Computed values

VSSe, sheet, -0.5% biaxial strain in its plane; DFT-HSE06 (remark: doubtful); ionization potential: 6.66 eV
ordered In0.5Al0.5N (space group No. 156); DFT-PBEsol (remark: without LO-TO splitting); maximum zone-center phonon frequency (no LO-TO splitting): 707 cm-1
CoNiPtRu (space group No. 47); DFT-PBEsol; average volume per atom: 12.4 A^3/atom
SSeW (space group No. 187); PBE+D3(BJ); average volume per atom: 18.5 A^3/atom
HfZrO4 (space group I41/a), +0.5% uniaxial strain along [001]; DFT-r2SCAN (remark: doubtful); harmonic average of the effective mass of holes over crystal directions: 1.293 m0
EuSi6 (space group No. 63); DFT (LDA); ρ_calc: 4.256 g/cm3; avg. NN distance r_NN: 2.452 Å; a-axis lattice constant: 4.456 Å; lattice parameter b: 10.02 Å; unit cell dimension c: 11.20 Å; Eu-site bond length averaged over the 18 nearest neighbours: 3.301 Å; vs expt.: a = 4.449, b = 10.223, c = 11.616 Å (single-crystal and powder diffraction, on the paper's own axes)
AlInMgO4 (space group No. 160); MACE-MPA-0 (machine-learned potential); lowest ω_opt(Γ) (< 0 if imaginary): 118.9 cm-1
HfTi3O8 (space group Cm), +3.6% biaxial strain in the (001) plane; GFN1-xTB (tight binding); electron effective mass m*: 2.71 m0
HfTi2N3 (space group C2/m), -3% biaxial strain in the (001) plane; PET-OMat-S (machine-learned potential); average volume per atom: 10.0 A^3/atom
Co3NiSi8 (space group No. 221); PET-OMat-S (machine-learned potential); B_0: 160 GPa
Mg15V11InPb2 (space group Cm); DFT-PBE; a-axis lattice constant: 10.41 Å; lattice parameter b: 14.31 Å; unit cell dimension c: 8.998 Å; conventional unit cell angle β: 123.6 °
As2Cl2VW (space group No. 187), at 2 GPa; DFT-PBE; calculated bandgap: 0.00 eV
Mn2AsCl (space group P4mm), +2.4% biaxial strain in the (001) plane; HSEsol; total magnetic moment per atom: 0.00 Bohr magnetons per atom
YGe2SbTe5 (space group P3m1), -0.75% biaxial strain in the (0001) plane; GLLB-SC; calculated E_g (direct): 0.898 eV
TlAlSSe (space group R3m), +2.25% biaxial strain in the (0001) plane; DFT-PBEsol (remark: without LO-TO splitting); maximum zone-center phonon frequency (no LO-TO splitting): 344 cm-1
Ga5AlAs6 (space group Pm); GFN1-xTB (tight binding); B_0: 51 GPa